## dicobalt phosphide (Co2P) in Pnma
DFT (PBEsol) results
net magnetization: 0.00 Bohr magnetons per atom

## calcite-type barium carbonate
r2SCAN meta-GGA results
optical dielectric constant calculated with r2SCAN: 2.55

## AgAlO6Ti2 in R-3
r2SCAN meta-GGA results
theoretical energy band gap: 2.65 eV

## C2O6Ti in P-1
r2SCAN+rVV10 results
theoretical energy band gap: 3.55 eV

## BaGe2HgO6 in P21
PET-OMat, harmonic, on a structure that the potential relaxed and DFT didn't results
wavenumber of the lowest-lying q = 0 optical phonon computed with an ML potential (negative for an unstable mode): 27 cm-1
ML-potential frequency of the top Gamma-point phonon excluding the LO shift: 799 cm-1
lowest phonon frequency at cell-doubling wavevectors from a machine-learning potential (negative if imaginary): 16 cm-1
phonon ω_max (MLIP): 814 cm-1

## IrMn4Rh in P4/mmm
r2SCAN meta-GGA results
cell volume per atom: 14.1 Å3/atom

## CaCl6Gd3KO5Y2 in P31m
r2SCAN meta-GGA results
formation enthalpy: -3.09 eV per atom

## B8Hf5Mg3 in P-3m1, (0001) surface plane
r2SCAN meta-GGA results
surface energy per unit area: 0.84 J m-2

## CrGe4 in P-3m1
r2SCAN meta-GGA results
maximum local moment m_max: 2.40 μB
spontaneous magnetization: 0.00 T
absolute spin polarisation at the Fermi level: 0.00 %

## Fe2GeN4Zn in Pc
r2SCAN meta-GGA results
maximum local moment m_max: 3.40 μB
spontaneous magnetization: 0.00 T
energy by which FM order is favored over the best competing order: -505 meV per magnetic atom

## RhSiYZn in Pnnm
r2SCAN meta-GGA results
net magnetization: 0.00 Bohr magnetons per atom

## Ge4Ni in P-3m1
r2SCAN meta-GGA results
formation enthalpy: -0.06 eV per atom

## CoCu2Sn in Fm-3m, double counting: fixed, kelvin: 600
PBEsol+DMFT at 600 K with a fixed double counting results
minimum of the magnetic-ion character at the VBM and at the CBM (DMFT, 0 if gapless or if the gap is set by a wide band): 0.00 %
site-averaged persistent magnetic moment μ_Co in DMFT: 1.20 μB

## B6Co20Ni3 in Fm-3m
r2SCAN meta-GGA results
formation enthalpy: -0.07 eV per atom

## GeMnSr in P4/mmm
r2SCAN meta-GGA results
cell volume per atom: 25.0 Å3/atom
experiment: GeMnSr (P4/nmm): volume 24.24 Å³/atom (diffraction)

## Cs4Ge7Sn2 in Fmm2
HSE06 hybrid DFT results
net magnetization: 0.00 Bohr magnetons per atom